DFT results

## KHgC2N2I in Cmcm, #63, Sr_K defect, 1 in 6
HSE06 results
calculated max. energy gap near E_F: 2.997 eV
calculated ε(lowest unoccupied) − ε(highest occupied): 0.000 eV

## Y3Cu3Sb4 in I-43d, #220
TPSSh results
calculated max. energy gap near E_F: 0.729 eV
calculated ε(lowest unoccupied) − ε(highest occupied): 0.729 eV

## scheelite LuVO4, C_O defect, 1 in 16
B1WC results
calculated max. energy gap near E_F: 1.887 eV
calculated ε(lowest unoccupied) − ε(highest occupied): 1.887 eV
total spin moment m_s of the cell: 2 Bohr magnetons
experiment: undoped LuVO4 (I41/amd): band gap = 3.76 eV (optical absorption)

## BaSr3Ti4O12 in P4/mmm, K substituting for Sr (site 1 of 2), 1 in 6
HSE06 results
remark: doubtful: the k-mesh, or the interpolation on it, may be too coarse
calculated max. energy gap near E_F: 3.208 eV
experiment: Ba0.25Sr0.75TiO3 (alloy, Pm-3m): band gap = 3.4 eV (film, UV-vis spectrophotometry)

## CaTiGeO5 in C2/c, #15, P_O defect (next to 1 Ge), 1 in 20
r2SCAN+rVV10 results
calculated max. energy gap near E_F: 1.200 eV
calculated ε(lowest unoccupied) − ε(highest occupied): 1.200 eV

## cubic SrTiO3
LDA results
calculated max. energy gap near E_F: 1.809 eV
calculated ε(lowest unoccupied) − ε(highest occupied): 1.809 eV
experiment: band gap = 3.2 eV (bulk)

## MgPb4S4Se in Cm, #8, I_S defect (site 4 of 4), 1 in 12
GGA-PBEsol results
calculated max. energy gap near E_F: 0.260 eV
calculated ε(lowest unoccupied) − ε(highest occupied): 0.000 eV

## Ga2Al2NP3 in P1, #1, neutral V_P defect (site 2 of 3), 32-atom cell
HSE06 results
remark: doubtful: the moment doesn't fit the electron count, so bands are partly filled on this k-mesh
calculated max. energy gap near E_F: 0.977 eV
calculated ε(lowest unoccupied) − ε(highest occupied): 0.000 eV
total spin moment m_s of the cell: 0.750 Bohr magnetons
largest local spin magnetic moment μ_spin: 0.096 Bohr magnetons

## Al7P6Sb in R3, #146, neutral P_i defect, 56-atom cell
LDA results
calculated max. energy gap near E_F: 0.509 eV
calculated ε(lowest unoccupied) − ε(highest occupied): 0.000 eV

## La3BiO3 in C2/m, #12, Y_La defect (site 1 of 3), 1 in 18
r²SCAN results
calculated max. energy gap near E_F: 0.785 eV
calculated ε(lowest unoccupied) − ε(highest occupied): 0.785 eV

## CdSnGeO4 in Pmc21, Al substituting for Ge, 1 in 4
GAM results
calculated max. energy gap near E_F: 0.615 eV
calculated ε(lowest unoccupied) − ε(highest occupied): 0.000 eV

## HNiOF in R3m, #160
HSE06 results
calculated max. energy gap near E_F: 5.274 eV
calculated ε(lowest unoccupied) − ε(highest occupied): 5.274 eV
largest local spin magnetic moment μ_spin: 1.742 Bohr magnetons